First-principles data

InGa7P2As6 (space group P1), neutral As vacancy (site 1 of 6), 32-atom cell, from the pure elements
functional: HSE06
remark: doubtful: it includes the strain energy of another functional's geometry
defect formation energy: 2.94 eV

Bi4Sb2Se3Te6 (space group P3m1, No. 156), neutral bismuth vacancy (site 2 of 4), 45-atom supercell, referenced to the pure elements
functional: rVV10
defect formation energy: 2.75 eV

Zr2AuAg (space group I4/mmm), (100) surface, 4.2 Å film
functional: HSE06
remark: doubtful
density of states within about 0.2 eV of the Fermi level: 0.668 states/eV per atom

AlInSe3 (space group Cc, No. 9), substitutional titanium impurity at the indium site, substituted fraction x = 1/6
functional: r²SCAN+D3(BJ)
net spin moment of the cell: 1 μB
largest spin moment on one atom: 0.840 μB

Ni4Zn, (110) thin film, around 12 Å thick, {210} surface in the parent cubic setting
functional: HISS
density of states within about 0.2 eV of the Fermi level: 0.193 states/eV per atom
spin polarisation near the Fermi level: 15.99 %
largest spin moment on one atom: 0.982 μB

AgLaPb (space group P6_3mc, No. 186)
functional: PBEsol
density of states within about 0.2 eV of the Fermi level: 0.194 states/eV per atom

Cu2NbO6V (space group R3, No. 146)
functional: r2SCAN
density: 5.758 g/cm³
mean distance to the nearest neighbour: 1.891 Å
lattice constant a: 5.089 Å
lattice constant c: 14.15 Å
mean distance from V to its 3 nearest neighbours: 1.804 Å

O4SbV (space group I4_1md, No. 109), neutral vanadium vacancy, calculated in a cell of 24 atoms
functional: HSE06
calculated gap between filled and empty levels: 2.179 eV
net spin moment of the cell: 3 μB
largest spin moment on one atom: 0.888 μB

Al8CuPt2Ru (space group P422, No. 89), neutral ruthenium on the platinum site (next to 8 Al and 2 Cu), 24-atom supercell, referenced to the pure elements
functional: LAK
remark: doubtful: it includes the strain energy of another functional's geometry
defect formation energy: 0.76 eV

NbRhAs2 (space group Pnma), (100) surface, 8.5 Å film
functional: LDA
remark: doubtful: it includes the strain energy of another functional's geometry
surface energy: 1.93 J/m2

AlCuNi2 (space group I-4m2, No. 119), (100)-oriented surface, 3.6-Å-thick slab
functional: MGGAC
calculated band gap: 0.00 eV

Bi5SbSe2Te7 (space group Cm, No. 8), isolated sheet, 2-layer-thick film
functional: r²SCAN+D3(BJ)
remark: doubtful
electron affinity: 4.52 eV

K2CuCoH6 (space group P-3m1)
functional: SevenNet-l3i5 (machine-learned potential)
energy of formation: -0.16 eV/atom

Au2CuZn4 (space group R-3m, No. 166)
functional: HISS
remark: doubtful
density of states within about 0.4 eV of the Fermi level: 0.207 states/eV per atom

Co3AuN (space group Pm-3m)
functional: PBEsol
lattice constant a: 3.775 Å
density: 11.97 g/cm³
mean distance to the nearest neighbour: 2.044 Å
mean distance from Co to its 2 nearest neighbours: 1.888 Å

Se4Sn3 (space group C2/m, No. 12), (110)-oriented surface, 3.8-Å-thick slab
functional: optB86b-vdW
ionization energy: 5.18 eV

Al3Pt2Ru2Ti (space group P4mm, No. 99), (110)-oriented surface, 6.5-Å-thick slab
functional: PBEsol
work function: 4.71 eV

I12NiSc7 (space group R-3, No. 148), neutral iodine vacancy (site 1 of 2), calculated in a cell of 40 atoms
functional: HSE06
remark: doubtful
calculated widest gap near the Fermi level: 0.723 eV
calculated gap between filled and empty levels: 0.723 eV

cinnabar CdTe (space group P3121), Sc substituting for Cd, 1 in 12
functional: PBEsol
remark: doubtful
substitution energy: -0.84 eV

Ir2La6NiPt (space group R3, No. 146)
functional: r2SCAN
density of states within about 0.4 eV of the Fermi level: 0.745 states/eV per atom

Co3NiTi2 (space group R-3m, No. 166), substitutional molybdenum impurity at the titanium site, substituted fraction x = 1/8
functional: PBEsol
remark: doubtful: the cells may be in different spin or electronic states, so their differences needn't come from the stated change
density of states within about 0.4 eV of the Fermi level: 1.403 states/eV per atom

Co2MgNb, (110) thin film, about 11 Å thick, with gallium in place of the outermost magnesium
functional: r2SCAN
density of states within about 0.2 eV of the Fermi level: 0.539 states/eV per atom
spin polarisation near the Fermi level: 38.09 %
largest spin moment on one atom: 1.470 μB

ordered Sn0.5Ge0.5 (space group R-3m, No. 166), substitutional silicon impurity at the tin site (next to 4 Ge), substituted fraction x = 1/16
functional: r2SCAN
substitution energy: 0.29 eV

chalcopyrite ZnSiAs2 (space group I-42d)
functional: r2SCAN
bulk modulus: 78 GPa

weberite-type CrF7Na2Ni, neutral fluorine vacancy (next to 1 Cr), 44-atom supercell, referenced to the pure elements
functional: r2SCAN
remark: not the ground state
defect formation energy: 5.37 eV

F2HLi (space group P6_3/mmc, No. 194), neutral hydrogen self-interstitial, calculated in a cell of 32 atoms
functional: PBEsol
remark: doubtful: two programs disagree under PBEsol
largest spin moment on one atom: 0.370 μB

Zn2SnAs3 (space group Cc)
functional: r2SCAN
calculated band gap: 0.00 eV

hexagonal diplatinum silicide
functional: SG4
density of states within about 0.4 eV of the Fermi level: 0.217 states/eV per atom

TaMoN2 (space group P-6m2), (11-20) surface, 4.3 Å film
functional: r2SCAN
work function: 3.78 eV

Nb4Mn6SiGe (space group P-3m1)
functional: PBEsol
bulk modulus: 235 GPa

post-perovskite MgGeO3 (space group Cmcm)
functional: r2SCAN
volume: 9.1 Å³/atom
expt.: MgGeO3 (C2/c): volume = 10.88 Å³/atom (293 K, diffraction)

Cu2Sr2Zn (space group Immm, No. 71), (100)-oriented surface, 8.5-Å-thick slab
functional: PET-OMat-S (machine-learned potential)
surface energy: 0.61 J/m2